Computed values

SnPtS₄ in P3m1, no. 156, ε_biax = -3% in the (0001) plane; DFT-LDA; computed bandgap 0.81 eV
CuInTe2 in Pmn21, +3% biaxial strain in the (001) plane, other dimensions held; HSE06 hybrid DFT; computed bandgap 0.33 eV; vs observed: unstrained CuInTe2 (chalcopyrite, I-42d): band gap 0.95 eV (298 K)
NbSn₄S₈Se₂ in P3m1, no. 156; HSE06 hybrid DFT; computed bandgap 0.00 eV
ZrRuSi in P-62m, +1.2% shear strain between [1-100] and [0001]; DFT (PBEsol); computed bandgap 0.00 eV; vs observed: unstrained ZrRuSi (Fe2P type, P-62m): band gap 0 eV (a metal, no gap)
RbGaHf₂O₆ in P4/mmm, no. 123; DFT (PBEsol); computed bandgap 1.65 eV
Mg₂TaN₃ in C2/c, no. 15, +1.5% uniaxial deformation along [010]; r2SCAN meta-GGA; computed bandgap 1.96 eV
B4 MgSe, ε = -2.25% along [112̄0], all other strain components zero; r2SCAN meta-GGA; computed bandgap 3.45 eV; vs observed: unstrained MgSe (zinc blende, F-43m): band gap 4.05 eV (300 K)
TaNbW2Si4C8 in Cm; MGGAC; computed bandgap 0.00 eV
Cu4Al2InBS8 in C2, +0.5% biaxial strain in the (001) plane; DD-r²SCANH; computed bandgap 2.72 eV
ZrTi2V6 in C2/m, at 5 GPa; BLYP; computed bandgap 0.00 eV
In4Al2NAs5 in P3m1; revM06; computed bandgap 1.27 eV
Hg4ZnSeTe4 in I-4m2; r²SCANh; computed bandgap 0.27 eV
TeO₂ in P4̄2₁m, no. 113; QSGW; computed bandgap 5.06 eV; vs observed: TeO2 (amorphous): optical gap 3.79 eV (UV optical absorption)
Co₂Pt in P3̄m1, no. 164, +2% (0001) biaxial strain, out-of-plane dimension fixed; PBEsol+DMFT; computed bandgap 0.00 eV
CuNb₁₃O₃₃ in C2/m, no. 12, ε_biax = +3% in the (100) plane; CAM-B3LYP (remark: doubtful: the k-mesh, or the interpolation on it, may be too coarse); computed bandgap 5.96 eV
ScBiS₃ in P2₁/m, no. 11; r2SCAN meta-GGA; computed bandgap 1.43 eV
Mg₂CoZn₃ in R3̄m, no. 166, applied [112̄0]–[11̄00] shear of +2.4%; HSE06 hybrid DFT; computed bandgap 0.00 eV
Cd₂AlO₄ in I4/mmm, no. 139; DFT (PBEsol); computed bandgap 0.00 eV
RbBaP in F-43m, on the lattice of KBaP; SCAN; computed bandgap 1.38 eV
RuRh4Ni5 in P3m1, +2.25% biaxial strain in the (0001) plane, other dimensions held; r2SCAN meta-GGA; computed bandgap 0.00 eV
B20 CoSi in P2₁3, no. 198, -1% uniaxial deformation along [111]; HSE06 hybrid DFT; computed bandgap 0.00 eV
CsKIn₂F₆ in R3, no. 146; HSE06 hybrid DFT; computed bandgap 4.10 eV
C16H2Br2F10N4 in P-1; HISS; computed bandgap 3.27 eV
ZrSc₂Pt₃Hg₃ in Amm2, no. 38, in the ZrSc₂Pt₃Zn₃ lattice; HSE12; computed bandgap 0.00 eV
pyrite-type SnO2 in Pa-3, +1.12% shear strain between [110] and [001]; r2SCAN meta-GGA; computed bandgap 1.55 eV; vs observed: unstrained SnO2 (rutile, P42/mnm): band gap 3.8 eV (powder, UV-vis-NIR diffuse reflectance)
VWB₄ in Pmmm, no. 47, -2% uniaxial deformation along [100]; HSE06 hybrid DFT; computed bandgap 0.00 eV
AgCr₄MnSe₈ in F4̄3m, no. 216, ε_biax = -0.8% in the (001) plane; DFT (PBEsol); computed bandgap 0.00 eV
Ca₂GeSe₄ in Cmmm, no. 65; HSE06 hybrid DFT; computed bandgap 0.44 eV
C₁₄H₆Br₂O₂ in P1̄, no. 2, at 8 GPa; HSE06+D3(BJ) (remark: doubtful: the cell isn't fully relaxed); computed bandgap 1.71 eV
BaTa₂O₆ in C2/m, no. 12; DFT-LDA; computed bandgap 3.91 eV; vs observed: BaTa2O6 (orthorhombic): band gap 4.1 eV
Mg2GeSe4 in Fd-3m; HSE06 hybrid DFT; computed bandgap 0.19 eV; vs observed: Mg2GeSe4 (orthorhombic, Pnma): band gap 2.02 eV (single crystal)
ZrPtGe in Pnma, no. 62, ε_biax = +0.5% in the (001) plane; LAK; computed bandgap 0.00 eV